First-principles data

Hg4Se3S [Amm2] / Stillinger-Weber (force field) / minimum optical phonon frequency ω_min at the Γ point (imaginary modes negative) 19.60 cm-1
MgAg₂SnS₄ [I-42m, tetragonal] / B3PW91 / theoretical band gap Eg 1.96 eV
Na₃Li₃TePo₂ [Imm2, orthorhombic] / r2SCAN+D3(BJ)-ATM / ε∞ (isotropic average) 4.606 / long-wavelength refractive index n∞ averaged over polarisation directions 2.146
BaSrPdZn [R3m, rhombohedral], constrained to the BaSrPdAl lattice / hybrid DFT (HSE06) / theoretical band gap Eg 0.00 eV
Li3Cu [Fm-3m] / MACE-MPA-0 (machine-learned potential) (remark: without LO-TO splitting) / highest Γ-point phonon frequency 359 cm-1
TiAuAl [F-43m, cubic] / mTASK / average electron effective mass 0.81 m_e
Li₂MgBrCl₃ [Amm2, orthorhombic] / BLYP / average electron effective mass 0.38 m_e
Nb₂Ru [P-3m1, trigonal], pressure: 8 GPa / HISS / theoretical band gap Eg 0.00 eV
MgCd2S2Se [I-4m2], on the lattice of MgZn2S2Se / DFT (PBEsol) / average electron effective mass 0.17 m_e
B₃P₂N [P3m1, trigonal] / hybrid DFT (HSE06) (remark: doubtful: it includes the strain energy of another functional's geometry) / E_form -0.35 eV per atom
Mg2ZnO3 [Immm], -0.8% uniaxial strain along [001] / DFT (r2SCAN) / strain energy per atom 0.601 meV/atom / stress along the uniaxial loading direction (positive for tension) -2.426 GPa
HfSnS₂Te₂ [P3m1, trigonal] / rVV10 / second-order elastic constant C33 40.94 GPa / second-order elastic constant C44 8.97 GPa / ν_VRH 0.288
TiAuAg₂ [I4/mmm, tetragonal] / DFT-LDA / density of states within about 0.2 eV of the Fermi energy 0.906 states/eV per atom / Fermi-surface average of vF 2.570 10⁵ m/s / maximum local spin moment 0.066 Bohr magnetons
Au2AgZn [P4/mmm] / HISS / average volume per atom 16.6 A^3/atom
B2 ScPt / DFT (PBEsol) / average volume per atom 17.3 A^3/atom [measured: volume 17.45 Å³/atom (diffraction)]
Sn₃Zn₃Te₅Se [Cm, monoclinic] / r2SCAN+rVV10 (remark: doubtful: the gap is so narrow that the bands may be inverted) / average electron effective mass 0.27 m_e